formula & symmetry & theory & result & experiment \\
\hline
Mn5Ge2SiB & Cmcm, #63 & r2SCAN & shear elastic modulus 94 GPa; Young's modulus of elasticity 235 GPa & - \\
Bi2NiSiS6 & Pnma & r2SCAN+rVV10 & max. atomic moment 1.40 μ_B; magnetic polarization J 0.00 T; min(E_non-FM) − EFM -3 meV per magnetic atom & - \\
MnNbO4 & I4_1md, #109 & r2SCAN+U & max. atomic moment 3.39 μ_B; magnetic polarization J 0.69 T; min(E_non-FM) − EFM 9 meV per magnetic atom & - \\
CaF2 & I41/amd & an optimally tuned hybrid & calculated Eg 12.4 eV & CaF2 (Fm-3m): band gap = 12.0 eV \\
InTiF4 & Pnma, #62 & r2SCAN+U & D_calc 4.06 g/cm³; formation energy with respect to competing phases 16 meV per atom & - \\
(0001) CaNi3GeO8 surface & R-3m, #166 & r2SCAN & work function Φ 2.9 eV & - \\
Sc3S4 & C2/m, #12 & r2SCAN & shear elastic modulus 42 GPa; Young's modulus of elasticity 107 GPa & - \\
La21Fe8C12Sb7 & Fm-3m, #225 & r2SCAN & heat of formation -0.7 eV atom⁻¹ & - \\
Zr2CrGe2C & R-3m, #166 & r2SCAN & heat of formation -0.6 eV atom⁻¹ & - \\
ZnGa2SiS6 & P1, #1 & r2SCAN+rVV10 & mean atomic volume 21 Å^3/atom & - \\
(001) Cu2NiCl6 surface & C2/m, #12 & r2SCAN+U & E_vac − E_VBM 7.2 eV & - \\
LiI & P63mc & r2SCAN & E(NaCl-type) − E(this structure) 23 meV per atom & - \\
AgNi3Fe2O4(BO3)2 & P2/m, #10 & r2SCAN+U & heat of formation -1.6 eV atom⁻¹ & - \\
Fe3Co4Rh & P4/mbm, #127 & r2SCAN & heat of formation -0.1 eV atom⁻¹ & - \\
Sr3YScAs4 & P-43n, #218 & r2SCAN & mean atomic volume 29 Å^3/atom & - \\
Zn6FeRhO9 & P6_3/mmc, #194 & r2SCAN+U & heat of formation -1.6 eV atom⁻¹ & - \\